According to DFT-HSE06, CsLuTe$_2$ (P6$_3$/mmc, no. 194) has a calculated band gap of 2.1 eV. At the HSE06+D3 level, monoclinic I6 Na1 Ta1 (C2/m) (+2% biaxial strain in the (010) plane) shows a calculated band gap of 1.8 eV. According to DFT-HSE06, ZnGa$_2$SnN$_4$ (Pm, no. 6) has a calculated band gap of 1.5 eV. According to PBEsol+SOC, MgVBr$_6$ (R-3, no. 148) (+3% biaxial strain in the (0001) plane) has a calculated band gap of 0.0 eV. At the WC level, diiron silicide (P-62m, no. 189) (at 3 GPa) shows a calculated band gap of 0.0 eV. According to MGGAC, UO3 (P212121) has a calculated band gap of 2.4 eV. In experiments on UO3 (phase not stated), the band gap is 2.3 eV. According to DFT-r2SCAN, MoRh$_8$ (I4/mmm, no. 139) (-2% biaxial strain in the (001) plane) has a calculated band gap of 0.0 eV. According to DFT-HSE06, β-tin selenide (+1.5% biaxial strain in the (001) plane) has a calculated band gap of 0.5 eV. As measured, unstrained SnSe (orthorhombic layered (GeS type), Pnma) has a band gap of 0.8 eV (single crystal, 300 K, optical reflectance). According to DFT-HSE06, Cu$_3$HgTe$_4$ (P-43m, no. 215) has a calculated band gap of 0.0 eV. At the DD-RSH-CAM level, NaCl-type gallium nitride (-1.5% biaxial strain in the (110) plane) shows a calculated band gap of 2.5 eV. Measurements on unstrained GaN (wurtzite, P63mc) find a band gap of 3.42 eV. At the DFT-HSE06 level, CoAu$_3$Al$_4$ (P-3m1, no. 164) shows a calculated band gap of 0.0 eV. At the DFT-HSE06 level, Cu8Ga (I4/mmm) shows a calculated band gap of 0.0 eV. At the DFT-HSE06 level, iridium tetrafluoride (Fdd2, no. 43) (-0.5% biaxial strain in the (100) plane) shows a calculated band gap of 1.8 eV. At the DFT-HSE06 level, Cd8Al (I4/mmm) shows a calculated band gap of 0.0 eV. At the vdW-DF-cx level, Ge3PbC6 (R3m) shows a calculated band gap of 0.0 eV. According to Hartree-Fock, neon (Fm-3m, no. 225) (at 4.5 GPa) has a calculated band gap of 27.2 eV. When Ne (solid, Fm-3m) at ambient pressure is measured, the band gap is 21.6 eV. According to DFT-HSE06, Ba2IrO6 (Fm-3m) (+1.5% biaxial strain in the (110) plane) has a calculated band gap of 0.0 eV. At the DFT-PBEsol level, Sr$_4$Si$_3$O$_{10}$ (I4/mmm, no. 139) shows a calculated band gap of 3.4 eV. At the r²SCAN+D3(BJ) level, C$_{26}$H$_{16}$S$_2$ (P2$_1$/c, no. 14) shows a calculated band gap of 2.4 eV. According to DFT-r2SCAN, Ir$_7$Ni$_3$ (C2/m, no. 12) (+2.25% biaxial strain in the (001) plane, other dimensions held) has a calculated band gap of 0.0 eV. At the AM05 level, LaZn$_2$SbAs (P4/nmm, no. 129) shows a calculated band gap of 0.0 eV. At the AM05+U+SOC level, Rb2LiCrI6 (P-3m1) shows a calculated band gap of 0.8 eV. According to DFT-HSE06, Ba$_3$RhC$_3$N$_3$ (P6$_3$/m, no. 176) (+1.6% uniaxial strain along [11-20], other dimensions held) has a calculated band gap of 1.0 eV. At the SCAN+rVV10 level, RbYbS$_2$ (P6$_3$/mmc, no. 194) (remark: 4f levels left out) shows a calculated band gap of 2.7 eV.